DFT results

Task: estimate the PW91 result for TiTaFe2 [Fm-3m].
Answer: net magnetization 0.20 μ_B/atom

Task: estimate the PET-OMAD-S (machine-learned potential) result for B3NP2 [Imm2].
Answer: bulk modulus B 202 GPa

Q: What does PBE+D3(BJ) give for AlB5N6 [Amm2]?
A: The V/N is 9.8 A^3/atom.

Task: estimate the MACE-MPA-0+D3(BJ) (machine-learned potential) result for Sr2Ta2O7 [Fd-3m].
Answer: V/N 13.9 A^3/atom
Measurements on Sr2Ta2O7 (Cmc21) find a volume of 13.84 Å³/atom (diffraction).

Task: estimate the DFT (PBEsol) result for Ca3AsSb [Pm-3m] (uniaxially strained by +1.2% along [110]) (remark: without LO-TO splitting).
Answer: ω_max(Γ) 317 cm^-1

Task: estimate the PET-MAD-S 1.6 (machine-learned potential) result for Zr3TiN2 [Imma] (Imm2 order).
Answer: V/N 15.2 A^3/atom

Q: What does DFT (PBE) give for MoCo2Ni [Pmm2]?
A: The net magnetization is 0.53 μ_B/atom.

Task: estimate the vdW-DF-cx result for TiWN2 [Pmm2].
Answer: V/N 9.8 A^3/atom

Q: What does DFT (LDA) give for an ultrathin sheet of HfSe2 (+0.8% equibiaxial in-plane strain)?
A: The calculated smallest valence-to-conduction band gap at the same k-point is 1.328 eV.

Task: estimate the DFT (r2SCAN) result for ordered Si0.5Ge0.5 [Cm].
Answer: calculated smallest valence-to-conduction band gap at the same k-point 1.060 eV

Q: What does SevenNet-l3i5+D3(BJ) (machine-learned potential) give for Ge2CO2 [I-4m2] (under biaxial strain of -0.5% in the (001) plane) (remark: doubtful: it relaxed to a cell whose proportions differ from the given one's by over 8%)?
A: The strain-induced change in total energy is 0.393 meV/atom and the average in-plane stress (tensile positive) is -0.949 GPa.

Q: What does SevenNet-l3i5+D3(BJ) (machine-learned potential) give for Ga5Al3P4As4 [Cm]?
A: The E_f is -0.42 eV/atom.

Task: estimate the rev-vdW-DF2 result for ordered AlP0.5As0.5 [Cm] (uniaxially strained by -0.5% along [100]) (remark: doubtful: it includes the strain energy of another functional's geometry).
Answer: strain-induced change in total energy 0.646 meV/atom

Q: What does DFT (PBE) give for L12 NbCo3 [Pm-3m]?
A: The density of states within about 0.2 eV of the Fermi energy is 1.031 states/eV per atom and the avg. Fermi velocity vF is 2.513 10⁵ m/s.

Task: estimate the DFT (PBEsol) result for ordered Ni2Si0.5Ge0.5 [P-6m2] (cell parameters taken from Pd4SiGe).
Answer: density of states within about 0.2 eV of the Fermi energy 0.795 states/eV per atom

Q: What does WC give for MnF2 [P4_2/mnm] (cell parameters taken from NiF2)?
A: The calculated smallest valence-to-conduction band gap at the same k-point is 2.003 eV.
Measurements on unstrained MnF2 (rutile, P42/mnm) find a band gap of 9.0 eV.

Q: What does CHGNet 0.3.0 (machine-learned potential) give for MgSiN2 [R-3m]?
A: The V/N is 8.6 A^3/atom.

Task: estimate the DFT (PBE) result for EuPd2Ge2 [P4/nmm] (under biaxial strain of -0.75% in the (110) plane) (remark: doubtful).
Answer: density of states within about 0.2 eV of the Fermi energy 1.068 states/eV per atom and electron spin polarization in an energy window around EF 54.95 %

Q: What does DFT (PBE) give for NaCrP2S7 [C2] (remark: doubtful)?
A: The direction-averaged hole mass mh (harmonic mean) is 3.295 m_e.

Task: estimate the DFT (PBEsol) result for Ag3Cu3Sn2 [Pm] (+1.5% biaxial strain parallel to (001), zero out-of-plane strain).
Answer: density of states within about 0.2 eV of the Fermi energy 0.249 states/eV per atom, strain-induced change in total energy 5.295 meV/atom and average in-plane stress (tensile positive) 3.330 GPa

Q: What does PET-OMat-S+D3(BJ) (machine-learned potential) give for ordered In0.25Ga0.75S [P3m1]?
A: The bulk modulus B is 34 GPa.

Task: estimate the MS2 result for an ultrathin sheet of TaAsBr.
Answer: density of states within about 0.2 eV of the Fermi energy 1.020 states/eV per atom

Task: estimate the DFT (PBE) result for Zr3Co8Al [R3m] (uniaxially strained by -1.2% along [0001]).
Answer: length of lattice vector a 4.851 angstrom, lattice constant c 23.45 angstrom, density 8.050 g/cc, mean nearest-neighbor separation 2.514 angstrom, minimum first-shell distance around Co 2.375 angstrom and maximum first-shell bond length around cobalt 2.869 angstrom

Task: estimate the PET-OMAD-S (machine-learned potential) result for In5PSb4 [R3m] (-1.5% uniaxial strain along [0001]).
Answer: strain-induced change in total energy 1.715 meV/atom and uniaxial stress σ (positive in tension) -1.088 GPa

Task: estimate the PET-OMAD-S (machine-learned potential) result for HfZr5N6 [C2/m] (under biaxial strain of +0.75% in the (010) plane).
Answer: strain-induced change in total energy 1.774 meV/atom and average in-plane stress (tensile positive) 3.220 GPa

Q: What does PET-MAD-S 1.6 (machine-learned potential) give for Cd4SSe2Te [Cm]?
A: The V/N is 29.4 A^3/atom.

Q: What does SCAN give for fct FePt (under biaxial strain of +1% in the (001) plane)?
A: The density of states within about 0.2 eV of the Fermi energy is 0.608 states/eV per atom, the avg. Fermi velocity vF is 5.399 10⁵ m/s, the electron spin polarization in an energy window around EF is -56.02 %, the maximum local spin moment is 3.246 Bohr magnetons, the strain-induced change in total energy is 2.490 meV/atom and the average in-plane stress (tensile positive) is 3.201 GPa.
As measured, FePt (P4/mmm) has an ordered moment of 2.8 μB (for Fe, by neutron diffraction, on a bulk sample).

Q: What does DFT (r2SCAN) give for GaBi [R-3m]?
A: The density of states within about 0.2 eV of the Fermi energy is 0.544 states/eV per atom.

Task: estimate the PBE+D3(BJ) result for Nb2Mo2Se5Te3 [P3m1].
Answer: density of states within about 0.4 eV of the Fermi energy 0.442 states/eV per atom, electron spin polarization in an energy window around EF -7.30 % and maximum local spin moment 0.273 Bohr magnetons

Q: What does GFN1-xTB (tight binding) give for ZrTiSe4 [I-4m2]?
A: The V/N is 23.3 A^3/atom.
Measurements on ZrTiSe4 (P2/m) find a volume of 23.13 Å³/atom (diffraction).

Q: What does DFT (PBEsol) give for an ultrathin sheet of VS2 (+2.4% equibiaxial in-plane strain)?
A: The electron work function is 5.56 eV.

Q: What does PET-OMat-S (machine-learned potential) give for CdCr2Se4 spinel?
A: The speed of sound (longitudinal, polycrystalline) is 4.209 km s⁻¹, the polycrystalline shear wave velocity is 2.078 km s⁻¹ and the Debye temperature (elastic) is 244.6 K.
As measured, it has a Debye temperature of 360 K (spinel, 90 K).